First-principles data

* karelianite (O₃V₂), -1.2% biaxial strain in the (10-10) plane: HSE (remark: doubtful) calculated bandgap 1.10 eV; vs experiment: unstrained O3V2 (phase not stated): band gap 0.6 eV (approximate, insulating phase below about 150 K)
* ordered In₀.₂₅Al₀.₇₅P₀.₅Sb₀.₅ (Cm, no. 8), -2% biaxial strain in the (001) plane: SevenNet-0 (machine-learned potential) cell volume per atom 25.9 Å^3/atom
* CaAgSb (P63mc): PET-OMAD-S (machine-learned potential) C44 35.93 GPa, polycrystalline Poisson's ratio ν (Hill average) 0.260, longitudinal wave speed cL in a polycrystal 3.987 km s⁻¹, transverse acoustic velocity vT in polycrystalline form 2.272 km s⁻¹, θD from the mean sound velocity 260.8 K
* K₂Mg₂O₇Si₂ (P3̄1m, no. 162), at 3 GPa: HSE (remark: without LO-TO splitting) highest-frequency Γ mode without LO–TO splitting 960 cm⁻¹
* AsGa₂InP₂ (I4̄m2, no. 119), at 1.5 GPa: DD-RSH-CAM calculated smallest valence-to-conduction band gap at the same k-point 1.650 eV
* O₂Sr (Immm, no. 71): DD-r2SCANH calculated smallest valence-to-conduction band gap at the same k-point 6.124 eV
* CuGeZr (P6̄2m, no. 189): r²SCAN E_form -0.57 eV/atom
* 4H-SnS2 (P63mc), at 4.5 GPa: r2SCAN+rVV10 cell volume per atom 20.8 Å^3/atom
* AsIn₅NP₂Sb (Cm, no. 8): HSE (remark: doubtful: it includes the strain energy of another functional's geometry) E_form -0.12 eV/atom
* In3B4P6As (R3m): PET-OMat-S (machine-learned potential) E_form 0.10 eV/atom
* HfPtNiZn (F-43m): r²SCAN unit-cell parameter a 6.222 angstrom, crystal density 13.72 g/cm^3, ⟨dNN⟩ 2.694 angstrom
* Cs₃O₄Re (I4̄2m, no. 121): LDA hole effective mass (harmonic mean over directions) 2.104 m₀, modulus of rigidity (Hill average) 12.84 GPa, E_VRH 34.42 GPa, C11 76.70 GPa, C12 34.52 GPa
* Al₄Cr₃Cu₄W (I4mm, no. 107): HSE mean density of states in a window of roughly ±0.4 eV centred on EF 0.262 states/eV per atom, energy relative to the composition-weighted average of CrCuAl and WCuAl in their P4/nmm forms 9.244 meV/atom
* GeO2 (Pa-3): GGA-PBEsol bulk modulus B0 257 GPa; vs experiment: GeO2 (P42/mnm): bulk modulus 259 GPa (single crystal, ultrasonics)
* BrCs₂KO (P4/mmm, no. 123): GGA-PBEsol E_form -1.37 eV/atom
* InO₄Ta (C2/m, no. 12): HSE06+BSE ground-state direct-exciton binding energy 0.772 eV, refractive index at 589 nm including excitonic effects 2.033